DFT results

When YMn2O4 (P-1) is calculated with r2SCAN, the computed band gap is 1.0 eV.

We ran r²SCAN+rVV10 on Rb3VCl5 (P2_1/m, monoclinic) and found that its computed band gap is 2.6 eV.

We ran r²SCAN+rVV10 on RbSnIBr2 (P4/mbm, tetragonal) and found that its computed band gap is 0.6 eV.

Experimentally, ZnS (cubic, F-43m) has a band gap of 3.8 eV (single crystal). We ran HSE06 on ZnS (Pmn2_1, orthorhombic) and found that its computed band gap is 3.5 eV.

In experiments on Gd2CCl2 (P-3m1), the band gap is 0.39 eV (layered trigonal MXene-type, powder, UV-vis-NIR diffuse reflectance). We ran PBE on Gd2CCl2 (P-3m1, trigonal) and found that its computed band gap is 0.5 eV.

When ordered K0.4Na1.6O (I4/m, tetragonal) is calculated with HSE06, the computed band gap is 3.4 eV.

When AsCl3 (P2_12_12_1, orthorhombic) is calculated with r²SCAN+rVV10, the computed band gap is 4.1 eV.

We ran r2SCAN on Rb3YF6 (P2_1/c, monoclinic) and found that its computed band gap is 7.1 eV.

When Lu2Hf2SiS3 (P6_3/mmc, hexagonal) (spin polarization neglected) is calculated with PBE, the computed band gap is 0.0 eV.

When ScTi3Fe8 (P3m1, trigonal) is calculated with r2SCAN, the computed band gap is 0.0 eV.

In experiments on BiOCl (P4/nmm), the band gap is 3.46 eV (experimental value quoted from Springer Materials). We ran HSE06+D3 on tetragonal BiOCl (P4/nmm, tetragonal) and found that its computed band gap is 3.6 eV.

When SrPtGe2Sb (I4mm, tetragonal) is calculated with r2SCAN, the computed band gap is 0.0 eV.

When GaSbO4 (I41md) is calculated with an optimally tuned hybrid with spin-orbit coupling, the computed band gap is 3.6 eV.

We ran HSE06 on LaTaF8 (Cccm) and found that its computed band gap is 7.3 eV.

We ran r2SCAN on Ge (R-3m, rhombohedral) and found that its computed band gap is 0.0 eV.

We ran DD-r²SCANH with spin-orbit coupling on TlBiF4 (P4/mmm, tetragonal) and found that its computed band gap is 5.4 eV.

We ran HSE06 on TlHgO2Cl (C2/m) and found that its computed band gap is 1.0 eV.

When BaFe3TiO7 (P312) is calculated with r²SCAN+U, the computed band gap is 1.1 eV.

When spinel Y2CdS4 (Fd-3m, cubic) is calculated with HSE06, the computed band gap is 2.1 eV.

We ran r²SCAN+U on Mn3Fe2F12 (P2, monoclinic) and found that its computed band gap is 2.0 eV.

When LiB (Fd-3m, cubic) is calculated with HSE06, the computed band gap is 2.0 eV.

Experimentally, TaON (P21/c) has a band gap of 2.5 eV. We ran HSE06 on beta-TaON and found that its computed band gap is 3.2 eV.

When Cr3GeC (Cmcm) is calculated with r2SCAN, the computed band gap is 0.0 eV.

As measured, AuTeI (P21/c) has an optical gap of 0.9 eV (approximate value, spectral reflectance). We ran HSE06 on AuTeI (P2_1/c, monoclinic) and found that its computed band gap is 1.4 eV.